First-principles data

DFT (PBEsol) run on Rb2SeCl4IBr in I4mm (remark: doubtful: the cell and its end members may not have kept one structure) finished: alloy formation enthalpy from the I4/mmm parent compounds Rb₂SeCl₄Br₂ and Rb₂SeCl₄I₂ = 3.990 meV/atom
DFT (PBEsol) run on WPt in Pmma finished: incompressibility = 328 GPa
SOGGA run on In₅GaAs₂Sb₄ in C2 (remark: without LO-TO splitting) finished: maximum zone-center phonon frequency (no LO-TO splitting) = 218 cm^-1
DFT (PBEsol) run on LiCu₂BiS₄ in I4̄2m, ε_biax = -0.75% in the (001) plane finished: density of states N(E) averaged over approximately E_F ± 0.2 eV = 0.464 states/eV per atom, elastic strain energy = 0.396 meV/atom, mean in-plane stress σ_∥ (positive = tensile) = -0.372 GPa
r2SCAN meta-GGA run on β-beryllium oxide, +4.5% uniaxial strain parallel to [100] finished: calculated smallest direct gap = 7.878 eV [experiment: unstrained BeO (bromellite, P63mc): band gap = 10.2 eV]
PET-MAD-S 1.6+D3(BJ) (machine-learned potential) run on KLiAgVTe₄ in I4̄ finished: incompressibility = 24 GPa
r2SCAN+SOC run on La₃ScS₄ in Cmmm finished: formation energy per atom = -2.32 eV/atom
r2SCAN+D4 run on rock-salt zinc oxide in Fm3̄m, -1.5% uniaxial strain parallel to [111] (remark: without LO-TO splitting) finished: maximum zone-center phonon frequency (no LO-TO splitting) = 255 cm^-1 [experiment: ZnO (P63mc): highest zone-centre phonon = 552 cm⁻¹ (the silent B1 mode, at 10 K, by inelastic neutron scattering, on a single crystal)]
WC run on TiIrCoAl in F4̄3m finished: density of states N(E) averaged over approximately E_F ± 0.2 eV = 0.369 states/eV per atom, average electron speed at the Fermi level = 3.428 10⁵ m/s, degree of spin polarisation around E_F = 81.28 %, highest spin moment of any atom = 0.940 μB
r2SCAN+D3(BJ)-ATM run on BaCaS₂ in P6₃/mmc finished: cell volume per atom = 27.1 A^3/atom
r2SCAN meta-GGA run on RbScGeBr2Cl4 in C2 finished: calculated E_gap = 3.26 eV
DFT (PBEsol) run on Ti₂Fe₃P₂ in R3m (remark: doubtful: two programs disagree under PBEsol) finished: effective mass of electrons = 1.34 m0